DFT results

| formula | space group | case | method | remark | result | experiment |
|---|---|---|---|---|---|---|
| PbHfO$_3$ | Pbam, no. 55 | - | PBE | of the electrons alone, at long wavelengths | real part of the refractive index 2.45; birefringence magnitude 0.0520 | - |
| Y5Si3 | P63/mcm | - | r2SCAN+D3 | - | formation energy -0.81 eV atom⁻¹ | - |
| Ba$_2$NiWO$_6$ | Fm$\bar{3}$m, no. 225 | - | r2SCAN+rVV10 | - | V/N 13.0 Å^3/atom | volume = 13.11 Å³/atom (diffraction) |
| K$_3$Cr$_2$P$_3$S$_{12}$ | P2$_1$/c, no. 14 | - | vdW-DF2 | - | spin moment at the Cr site 2.69 μB | - |
| MgCr$_2$O$_4$ | Cmcm, no. 63 | - | r2SCANh | - | formation energy -2.61 eV atom⁻¹ | MgCr2O4 (Fd-3m): formation enthalpy = -426.3 kcal/mol, or -2.641 eV/atom (298 K) |
| skutterudite RhSb$_3$ | - | - | MS2 | - | V/N 24.9 Å^3/atom | volume = 24.59 Å³/atom (diffraction) |
| C15 ZrFe2 | Fd-3m | - | vdW-DF2 | - | a-axis length 7.163 Å | a = 7.056 Å (MgCu2 type) |
| Li$_2$EuGeS$_4$ | I$\bar{4}$2m, no. 121 | at the r2SCAN geometry | r2SCAN0 | - | calculated band gap E$_g$ 3.16 eV | band gap = 2.54 eV (tetragonal) |
| monoclinic NaSbS$_2$ | - | at the r2SCAN geometry | HSE06 with spin-orbit coupling | - | calculated E$_g$^dir 1.50 eV | NaSbS2 (alloy, Fm-3m): smallest direct gap = 2.0 eV (film, optical absorption) |
| α-Sb$_2$O$_3$ | - | - | MACE-MPA-0 (a learned potential that was trained on PBE), at its own relaxed structure and not DFT's | - | V/N 20.0 Å^3/atom | volume = 17.34 Å³/atom (diffraction) |
| BiCdO2Cl | P21/m | - | HSE06+D3 | - | calculated E$_g$^dir 4.31 eV | - |
| FeGa$_3$ | P4$_2$/mnm, no. 136 | - | r2SCAN | - | energy of cohesion 3.39 eV atom⁻¹ | - |
| B1 RbI | - | - | revPBE | - | bulk modulus B$_0$ 7 GPa | bulk modulus = 10.5 GPa (rock-salt) |
| TiAu2 | I4/mmm | - | vdW-DF-cx | - | formation energy -0.48 eV atom⁻¹ | - |
| LaTi$_2$Al$_{20}$ | Fd$\bar{3}$m, no. 227 | - | AM05 | - | a-axis length 14.622 Å | a = 14.771 Å (298 K, diffraction) |
| spinel CoCr$_2$O$_4$ | Fd$\bar{3}$m, no. 227 | r2SCAN-D4 optimized structure | HSE06 | on the structure from r²SCAN+D4 | ion-clamped dielectric constant 4.74 | - |